Simulation summary

rocksalt CaO (#225); B3LYP; Debye temperature (ΘD): 663 K; vs lab value: Debye temperature 680 K
Tl3TaS4 (I-43m); HSE06; calculated band gap: 3.30 eV; vs lab value: band gap 2.7 eV (optical absorption edge)